DFT results

Within PBEsol+D3(BJ), AgSbO2 (space group C2/c) (remark: doubtful: it includes the strain energy of another functional's geometry) is found to have a heat of formation of -0.86 eV/atom.

Within vdW-DF3-opt2, tetragonal Pb4S2SeTe (space group I-42m, no. 121) is found to have a V/N of 39.2 Å3/atom.

orthorhombic SiSSe (space group Ima2, no. 46) was studied in r2SCAN+rVV10 (remark: doubtful: it relaxed to a cell whose proportions differ from the given one's by over 8%), where its V/N equals 26.4 Å3/atom.

trigonal SrAg2O2 (space group P-3m1, no. 164) was studied in HSE06, where its isotropic shear modulus μ (Hill approximation) equals 32.76 GPa, its VRH Young's modulus equals 87.03 GPa, its elastic modulus C11 equals 135.4 GPa, its elastic modulus C12 equals 58.63 GPa, its elastic modulus C13 equals 71.34 GPa and its elastic modulus C33 equals 94.57 GPa.

When Pd3Sn (Pm-3m) is measured, the volume is 15.61 Å³/atom (diffraction). Pd3Sn (space group I4/mmm) was studied in optB88-vdW, where its V/N equals 16.9 Å3/atom.

Within HSE06+D3(BJ), rhombohedral GeBiSe3 (space group R-3, no. 148) is found to have a computed E_gap of 0.69 eV.

Within HISS, orthorhombic Ba2CuO3 (space group Immm, no. 71) is found to have a V/N of 16.8 Å3/atom.

Nb2GeC MAX phase (space group P63/mmc) was studied in r2SCAN (remark: without LO-TO splitting), where its ω_max(Γ) equals 601 cm^-1.

Within GW (G0W0 from PBE), trigonal Ga3P2As (space group P3m1, no. 156) is found to have a computed E_gap of 1.80 eV.

Within LDA, rhombohedral W3Ta (space group R-3m, no. 166) (constrained to the W3Fe lattice) is found to have a DOS within ~0.4 eV of EF of 0.375 states/eV per atom.

hexagonal Fe3Pt3Sb2As (space group P-6, no. 174) was studied in PBEsol, where its min. optical phonon freq. at Γ (imag. as negative) equals -33.01 cm^-1.

Within PBEsol, tetragonal Cu2ScAlS4 (space group I-42m, no. 121) is found to have a V/N of 19.1 Å3/atom.

Within r2SCAN+SOC, hexagonal Cd2TaAlB8 (space group P6/mmm, no. 191) is found to have a heat of formation of 0.02 eV/atom.

In the lab, unstrained FePd3 (Pm-3m) shows a saturation moment per atom of 1.147 μB (experimental moment per unit cell). L12 FePd3 (+4.5% (110) biaxial strain, out-of-plane dimension fixed) was studied in r2SCAN, where its net magnetic moment μ equals 1.11 μ_B/atom.

CaLaIr (space group I4mm) (on the lattice of CaLaNi) was studied in HISS+SOC, where its computed E_gap equals 0.00 eV.

Within PBEsol, RhGeO4 (space group Cmmm) (+2% uniaxial strain along [010], other dimensions held) is found to have a computed E_gap of 0.00 eV.

tetragonal ScPd5As (space group P4/mmm, no. 123) was studied in PBEsol, where its DOS within ~0.2 eV of EF equals 0.225 states/eV per atom, its isotropic shear modulus μ (Hill approximation) equals 66.79 GPa, its VRH Young's modulus equals 177.2 GPa, its elastic modulus C11 equals 240.1 GPa, its elastic modulus C12 equals 142.7 GPa and its elastic modulus C13 equals 128.4 GPa.

Within r2SCAN, K2Li4LaAcAs4 (space group C2/m) is found to have a V/N of 25.4 Å3/atom.

NiSi2 (space group Fm-3m) (+2.4% biaxial strain in the (111) plane) was studied in r2SCAN+rVV10, where its basal-plane ρλ equals 12.41 10⁻¹⁶ Ω m², its out-of-plane (c-axis) ρλ product equals 15.71 10⁻¹⁶ Ω m², its ΔE vs. the undeformed cell equals 14.50 meV/atom and its mean in-plane stress σ∥ (positive = tensile) equals 6.909 GPa.

MgFeF6 (space group R-3) was studied in SOGGA11, where its spin polarisation near the Fermi level equals -99.99 % and its highest spin moment of any atom equals 1.674 Bohr magnetons.

Within PBEsol, monoclinic Cs2MoO2S2 (space group C2/c, no. 15) (under biaxial strain of -1.2% in the (001) plane) (remark: without LO-TO splitting) is found to have an ω_max(Γ) of 871 cm^-1.

orthorhombic Sr4BiAs (space group Cmcm, no. 63) was studied in PET-OMAD-S (machine-learned potential), where its heat of formation equals -0.82 eV/atom.

Within r2SCAN, tetragonal MgTiPdIn (space group P4mm, no. 99) (constrained to the MgTiCuIn lattice) is found to have an electron-phonon resistivity at 300 K of 42.7 μΩ·cm.

Within HSE06+D3, rhombohedral CaMgBiI (space group R-3m, no. 166) is found to have a min. optical phonon freq. at Γ (imag. as negative) of 31.11 cm^-1.

Within r2SCAN, monoclinic CuAgCdGeS2Te2 (space group C2, no. 5) (constrained to the CuAgCdSiS2Te2 lattice) is found to have a nearest-neighbor distance averaged over all atoms of 2.419 Å and a mean Ge-site bond distance (CN = 2) of 2.277 Å.

orthorhombic In2Ga4AlP7 (space group Imm2, no. 44) (uniaxially strained by -2% along [100]) was studied in GFN1-xTB (tight binding), where its ΔE vs. the undeformed cell equals 2.801 meV/atom and its uniaxial stress (+ tensile, − compressive) equals -1.956 GPa.

Ca4GeSe5 (space group I4) was studied in PET-OMAD-S (machine-learned potential), where its min. optical phonon freq. at Γ (imag. as negative) equals 72.71 cm^-1.

Within HSEsol, Na2CuAsS4 (space group I-42m) is found to have a V/N of 22.3 Å3/atom.

Ag2Zn2AlGaS6 (space group P1) was studied in HSE06, where its computed direct band gap equals 2.194 eV.

Within MACE-MPA-0 (machine-learned potential), cubic ScNbCr4 (space group F-43m, no. 216) is found to have a V/N of 14.5 Å3/atom.

LuIn2GaN4 (space group P3m1) was studied in PBEsol, where its electron effective mass m* equals 0.12 m0.

CsGeSeS2 (space group P1) was studied in r2SCAN, where its highest Gamma-point phonon wavenumber of the calculated cell equals 480.5 cm^-1.